Crystal, Symmetry, System, Functional, Remark, Result, experimental value
AgCrHf, P4/nmm, lattice parameters set to HfNbAg values, HSE06, -, density of electronic states g(E) within roughly 0.2 eV on either side of the Fermi level 0.650 states/eV per atom, -
ZrSc2In, P4/mmm, -, PBEsol, -, density of electronic states g(E) within roughly 0.2 eV on either side of the Fermi level 0.964 states/eV per atom; Fermi-surface average of vF 2.802 10⁵ m/s; GH 44.60 GPa; Young's modulus E in the Hill approximation 112.1 GPa; elastic stiffness c11 133.4 GPa; elastic stiffness c12 30.44 GPa, -
CaMgZn2Al2, P-3m1, -, MS2, -, density of electronic states g(E) within roughly 0.2 eV on either side of the Fermi level 0.371 states/eV per atom, -
Ni2HfSi2, I4/mmm, -2% strain applied along the [001] axis, LDA, -, density of electronic states g(E) within roughly 0.2 eV on either side of the Fermi level 0.473 states/eV per atom; strain energy 2.924 meV per atom; uniaxial stress (tension positive) -3.539 GPa, -
Ti2ZrYP2, I4mm, -, r2SCAN, -, density of electronic states g(E) within roughly 0.2 eV on either side of the Fermi level 0.716 states/eV per atom; GH 79.88 GPa; Young's modulus E in the Hill approximation 198.3 GPa; elastic stiffness c11 202.4 GPa; elastic stiffness c12 108.9 GPa; elastic stiffness c13 73.95 GPa, -
In2Rh3Ti, P4/mmm, -, PBEsol, -, density of electronic states g(E) within roughly 0.2 eV on either side of the Fermi level 0.498 states/eV per atom; GH 62.65 GPa; Young's modulus E in the Hill approximation 168.5 GPa; elastic stiffness c11 264.2 GPa; elastic stiffness c12 126.0 GPa; elastic stiffness c13 160.6 GPa, -
Nb2RuMo, Pmmm, -, r2SCAN, -, density of electronic states g(E) within roughly 0.2 eV on either side of the Fermi level 0.709 states/eV per atom; Fermi-surface average of vF 4.226 10⁵ m/s; GH 90.16 GPa; Young's modulus E in the Hill approximation 239.9 GPa; VRH Poisson's ratio 0.331; longitudinal acoustic velocity (polycrystalline average) 6.022 km s⁻¹, -
Zr3MoCN3, Amm2, -, HSE12s+SOC, "doubtful: the k-mesh, or the interpolation on it, may be too coarse", density of electronic states g(E) within roughly 0.2 eV on either side of the Fermi level 0.241 states/eV per atom, -
In2Co3Ge2, Immm, -, r2SCAN+rVV10, -, density of electronic states g(E) within roughly 0.2 eV on either side of the Fermi level 0.537 states/eV per atom, -
TaPt, P4/mmm, -, LDA, -, density of electronic states g(E) within roughly 0.2 eV on either side of the Fermi level 0.562 states/eV per atom; Fermi-surface average of vF 6.443 10⁵ m/s, -
C15 Co2Zr, -, +1.6% strain applied along the [001] axis, HISS, -, density of electronic states g(E) within roughly 0.2 eV on either side of the Fermi level 0.645 states/eV per atom, -
NiCo2Cd3, P4/mmm, on the lattice of NiCo2Al3, r2SCAN, -, density of electronic states g(E) within roughly 0.2 eV on either side of the Fermi level 0.570 states/eV per atom; degree of spin polarisation around EF -30.28 %; highest spin moment of any atom 1.096 μB, -
Al2CoRu, Fm-3m, -, r2SCAN+rVV10, -, density of electronic states g(E) within roughly 0.2 eV on either side of the Fermi level 0.412 states/eV per atom; Fermi-surface average of vF 5.878 10⁵ m/s; isotropically averaged Drude plasma energy 5.970 eV; (ρλ)_avg over directions 10.41 10⁻¹⁶ Ω m², -
IrRuSrSe6, P312, -, LDA, -, density of electronic states g(E) within roughly 0.2 eV on either side of the Fermi level 0.443 states/eV per atom, -
Cr3VB2, Fmm2, +1.6% strain applied along the [001] axis, vdW-DF3-opt2, -, density of electronic states g(E) within roughly 0.2 eV on either side of the Fermi level 0.825 states/eV per atom; strain energy 3.198 meV per atom; uniaxial stress (tension positive) 6.752 GPa, -
Pd3Se2, R32, at 7.5 GPa, rSCAN, -, density of electronic states g(E) within roughly 0.2 eV on either side of the Fermi level 0.339 states/eV per atom, -
ZrHf3O2S2, P3m1, -, HISS, -, density of electronic states g(E) within roughly 0.2 eV on either side of the Fermi level 0.248 states/eV per atom, -
Ge6SiC, P3m1, +0.75% biaxial strain parallel to (0001), PBEsol, -, density of electronic states g(E) within roughly 0.2 eV on either side of the Fermi level 0.100 states/eV per atom; strain energy 1.267 meV per atom; average in-plane stress (tensile positive) 1.348 GPa, -
NiAg2, I4/mmm, -, PBEsol, "doubtful: the average over energy may be far from the value at the Fermi level itself, and can even change the other way", density of electronic states g(E) within roughly 0.2 eV on either side of the Fermi level 0.734 states/eV per atom; Fermi-surface average of vF 4.167 10⁵ m/s, -
Cu4RhNb, F-43m, -, r2SCAN+rVV10, -, density of electronic states g(E) within roughly 0.2 eV on either side of the Fermi level 0.292 states/eV per atom, -
BaCu, Cmcm, on the lattice of BaZn, r2SCAN+SOC, -, density of electronic states g(E) within roughly 0.2 eV on either side of the Fermi level 0.960 states/eV per atom; Fermi-surface average of vF 3.453 10⁵ m/s, -
Mn, R-3m, -1% biaxial strain parallel to (0001), MS-B86bl, -, density of electronic states g(E) within roughly 0.2 eV on either side of the Fermi level 1.284 states/eV per atom; Fermi-surface average of vF 3.017 10⁵ m/s; strain energy 5.012 meV per atom; average in-plane stress (tensile positive) -6.046 GPa, -
Ag2PtHf, I4/mmm, lattice parameters set to HfPtPd2 values, optB86b-vdW, -, density of electronic states g(E) within roughly 0.2 eV on either side of the Fermi level 0.453 states/eV per atom; Fermi-surface average of vF 4.548 10⁵ m/s, -
MnFe2Si, Fm-3m, -0.8% biaxial strain in the (110) plane, MVS, -, density of electronic states g(E) within roughly 0.2 eV on either side of the Fermi level 0.922 states/eV per atom; Fermi-surface average of vF 3.178 10⁵ m/s; degree of spin polarisation around EF -36.87 %; highest spin moment of any atom 2.590 μB, -
Ag2Y3La, P4/mmm, -, HSEsol, -, density of electronic states g(E) within roughly 0.2 eV on either side of the Fermi level 0.933 states/eV per atom, -
GaLuCaSi, Amm2, -, HSE03, -, density of electronic states g(E) within roughly 0.2 eV on either side of the Fermi level 0.549 states/eV per atom, -
Ni2Al, I4/mmm, -, r2SCAN, -, density of electronic states g(E) within roughly 0.2 eV on either side of the Fermi level 0.620 states/eV per atom; Fermi-surface average of vF 3.848 10⁵ m/s, -
In2AuPd, P-3m1, -, HSE12, -, density of electronic states g(E) within roughly 0.2 eV on either side of the Fermi level 0.352 states/eV per atom; Fermi-surface average of vF 10.74 10⁵ m/s; GH 11.61 GPa; Young's modulus E in the Hill approximation 33.39 GPa; elastic stiffness c11 92.91 GPa; elastic stiffness c12 90.98 GPa, -
Nb, Im-3m, +2% biaxial strain in the (001) plane, SG4, -, density of electronic states g(E) within roughly 0.2 eV on either side of the Fermi level 1.531 states/eV per atom; Fermi-surface average of vF 5.448 10⁵ m/s; isotropically averaged Drude plasma energy 9.165 eV; intraband plasma energy for polarisation parallel to the basal plane 9.015 eV; ωp ∥ c 9.459 eV; (ρλ)_avg over directions 3.923 10⁻¹⁶ Ω m², "unstrained Nb (Im-3m): plasma energy 7.21 eV (from infrared Drude fit, optical), product of resistivity and mean free path 3.7 10⁻¹⁶ Ω m² (the empirical constant of Goodman and Kuhn)"
rock-salt ZnTe, Fm-3m, -, r2SCAN, -, density of electronic states g(E) within roughly 0.2 eV on either side of the Fermi level 0.463 states/eV per atom, -
Sn2SSe2Te, P3m1, -, rVV10, -, density of electronic states g(E) within roughly 0.2 eV on either side of the Fermi level 0.302 states/eV per atom, -
β-Sn, -, +1.5% strain applied along the [100] axis, optB88-vdW, -, density of electronic states g(E) within roughly 0.2 eV on either side of the Fermi level 0.512 states/eV per atom; Fermi-surface average of vF 12.04 10⁵ m/s; strain energy 0.789 meV per atom; uniaxial stress (tension positive) 0.662 GPa, -